Crystal; Symmetry; System; experiment; Method; Mean atomic volume [Å3/atom]
S; P21/c; -1.2% biaxial strain in the (100) plane; unstrained S (P21/c): volume = 26.50 Å³/atom (diffraction); rev-vdW-DF2; 23.7